Crystal & Symmetry & Case & Method & Remark & Result & lab value \\
\hline
Ru2FeNi & C2/m & -1.2% biaxial strain in the (001) plane & PBEsol & - & DOS near E$_{F}$ (about ±0.2 eV) 1.149 states/eV per atom; average v$_{F}$ 3.498 10⁵ m/s; spin polarization near E$_{F}$ -1.37 %; largest atomic spin magnetic moment 1.968 μB; energy relative to the unstrained structure 5.069 meV atom⁻¹; half-trace of the in-plane stress tensor (compression negative) -5.598 GPa & - \\
trigonal SnGe$_{3}$ & P3m1, no. 156 & sheared by +4.5% between the [1$\bar{1}$00] and [0001] axes & r2SCAN & - & DOS near E$_{F}$ (about ±0.2 eV) 0.053 states/eV per atom & - \\
A-site-ordered BaLaMn$_{2}$O$_{6}$ & - & without spin polarization & PBE & - & mean atomic volume 11.7 Å³ per atom & - \\
PrRh3C2 & No. 191 & - & PBE & - & heat of formation -0.07 eV/atom & - \\
orthorhombic Hf$_{2}$ZrNbO$_{8}$ & Pmm2, no. 25 & - & AM05 & - & calculated E$_{gap}$ 0.00 eV & - \\
rhombohedral ScInC$_{3}$N$_{6}$ & R3c, no. 161 & - & MACE-MPA-0 (machine-learned potential) & - & lowest zone-center optical phonon frequency (negative if imaginary) 70.68 1/cm & - \\
tetragonal HfZrN$_{2}$ & P4/mmm, no. 123 & +2% (100) biaxial strain & vdW-DF-C09 & - & DOS near E$_{F}$ (about ±0.2 eV) 0.300 states/eV per atom; average v$_{F}$ 10.32 10⁵ m/s & - \\
trigonal SnGe & P3m1, no. 156 & in the InSn lattice & r2SCAN & - & average distance from each atom to its closest neighbor 2.884 angstrom; average Ge-site bond length (12 nearest neighbors) 3.091 angstrom & - \\
rhombohedral CdCoTe$_{2}$ & R3m, no. 160 & - & PBEsol & not the ground state & magnetization M 0.44 μ_B/atom & - \\
C15 ZrNi$_{2}$ & - & - & PW91 & - & mean atomic volume 14.1 Å³ per atom & volume = 13.78 Å³/atom (diffraction) \\
orthorhombic CoZnSn$_{8}$ & C222, no. 21 & - & PET-OMat-S (machine-learned potential) & - & heat of formation -0.01 eV/atom & - \\
trigonal Nb$_{3}$VSe$_{8}$ & P3m1, no. 156 & sheared by +3.38% between the [0001] and [1$\bar{1}$00] axes & PBE & - & DOS near E$_{F}$ (about ±0.4 eV) 0.638 states/eV per atom; spin polarization near E$_{F}$ -6.82 %; largest atomic spin magnetic moment 1.216 μB & - \\